Calculated properties

[DFT-HSE06] In1 Na1 Se2 [R-3m, #166]: calculated band gap = 1.83 eV
[ensemble Monte Carlo (on r²SCAN's valleys corrected by HSE06)] Li2 Mg1 Se2 [P3m1, #156], bands: hse06, direction: fastest, kelvin: 300, field: 100, length: 50 (remark: with the atoms held under strain): maximum drift velocity of electrons = 1.58 10⁷ cm/s, field at which electrons reach 90% of their maximum velocity = 110 kV/cm, field at the electrons' peak velocity = 150 kV/cm, fall of the electrons' velocity between the field of its maximum and twice that field = 24 %, drift velocity of electrons at 100 kV/cm = 1.28 10⁷ cm/s, mean energy of electrons at 100 kV/cm = 0.092 eV
[Boltzmann equation in PET-MAD, on a structure that the potential relaxed and DFT didn't] Cd2 Cu3 P1 S6 [Cc, #9], temperature: 300: mean width of the phonons, as a share of their frequency, at 300 K by the Boltzmann equation in a learned potential = 10.53 %
[r²SCAN+rVV10] S1 Si2 Zn1 [R3m, #160]: density = 3.22 g/cm³, energy above competing phases = 118 meV/atom, cohesive energy = 3.97 eV/atom
[r²SCAN+rVV10] BeCN2 [I-42d]: volume = 9.3 Å³ per atom
[DFT-r2SCAN] CoBe4Al [P-6m2]: bulk modulus = 153 GPa
[DFT-r2SCAN] AgGeSbSe3 [P21/c], (001) surface: surface energy = 0.21 J/m²
[DFT-r2SCAN] Ni4Si3P [Pm]: formation energy = -0.46 eV per atom
[DFT-r2SCAN] Cu1 P2 Se1 [C2/m, #12]: volume = 19.3 Å³ per atom
[DFT-HSE06] Cs2 Hg2 Sb4 Sn1 Zn1 [P3m1, #156]: density = 5.95 g/cm³, energy above competing phases = 73 meV/atom
[r²SCAN+rVV10] Po1 Sn1 (0001) [R3m, #160] (remark: may be polar): surface energy = 0.43 J/m²
[DFT-r2SCAN] Ge3 La1 Ni1 [I4mm, #107]: formation energy = -0.64 eV per atom
[DFT-r2SCAN] B2 Hf3 O1 [P3m1, #156]: density = 12.57 g/cm³, energy above competing phases = 107 meV/atom, cohesive energy = 7.11 eV/atom, states at Fermi level = 0.39 per eV per atom
[DFT-r2SCAN] F1 In1 O4 P1 Tl1 [Pna21, #33], temperature: 300: share of the heat-carrying phonons' scattering that is by four-phonon collisions at 300 K by the Boltzmann equation in r2SCAN = 21.4 %, free path beyond which half of the heat is carried at 300 K by the Boltzmann equation in r2SCAN = 0.7 nm
[DFT-r2SCAN] O6 Sr1 V2 [C2/m, #12]: shear modulus = 22 GPa, Young's modulus = 52 GPa
[DFT-r2SCAN] Ba1 Si2 [I41/amd, #141]: bulk modulus = 49 GPa [experiment: Ba1 Si2 (Pnma): bulk modulus = 27.9 GPa]
[DFT-r2SCAN] B5 Nb1 Sc2 (111) [Pmma, #51]: work function = 3.79 eV
[DFT-r2SCAN] Sr3In4Ga2As6 [C2/c], (010) surface: work function = 3.40 eV
[DFT-HSE06] LaYGa2O6 [Pmc21]: net magnetic moment = 0.00 μB per atom
[DFT-r2SCAN] Ag3Au3In [R3]: density = 13.58 g/cm³, energy above competing phases = 19 meV/atom, states at Fermi level = 0.29 per eV per atom
[r²SCAN+rVV10] S3 Sc1 Th1 [Cmcm, #63]: density = 5.81 g/cm³, energy above competing phases = 20 meV/atom, cohesive energy = 6.20 eV/atom, states at Fermi level = 0.29 per eV per atom
[DFT-r2SCAN] ZrAs [Fm-3m]: bulk modulus = 126 GPa
[DFT-HSE06] ScRuNOF6 [Cm]: calculated band gap = 4.12 eV
[DFT-r2SCAN] RhTaO4 [I41md]: formation energy = -2.19 eV per atom
[DFT-HSE06] Mg2 O12 Si5 [C222, #21]: calculated least direct gap = 6.58 eV
[DFT-HSE06] Ag1 S3 U1 [C2/m, #12]: calculated least direct gap = 1.27 eV, calculated band gap with spin-orbit coupling = 1.14 eV
[r²SCAN+rVV10] Po1 Te1 [P2, #3]: density = 7.84 g/cm³, energy above competing phases = 13 meV/atom, cohesive energy = 2.49 eV/atom
[DFT-r2SCAN] Mo2 Re1 W1 [Fm-3m, #225]: bulk modulus = 311 GPa
[DFT-r2SCAN] C3 Cr2 Nb2 (31-1) [C2/m, #12]: work function = 4.10 eV
[r²SCAN+rVV10] Ca1 Li16 Na6 P8 [Fm-3m, #225]: density = 1.88 g/cm³, cohesive energy = 2.76 eV/atom
[the Boltzmann equation for a metal (on r²SCAN's electron-phonon coupling, with PBEsol's spin-orbit correction)] H4 Hf1 Mg1 [R-3m, #166], spin-orbit: if heavy: phonon-limited resistivity at 300 K in r2SCAN, with any correction for spin-orbit coupling = 18.35 μΩ cm, phonon-limited resistivity at 300 K along the best direction in r2SCAN, with any correction for spin-orbit coupling = 12.74 μΩ cm, ratio of the highest to the lowest resistivity by direction in r2SCAN, with any correction for spin-orbit coupling = 12.04, mean free path of electrons at 300 K in r2SCAN, with any correction for spin-orbit coupling = 11.2 nm, Drude lifetime of the electrons at 300 K in r2SCAN, with any correction for spin-orbit coupling = 13.6 fs, resistivity at 300 K of a square wire 8 nm wide in r2SCAN, with any correction for spin-orbit coupling = 24.2 μΩ cm
[DFT-PBEsol] O1 Ta4 [C2/m, #12]: volume = 15.2 Å³ per atom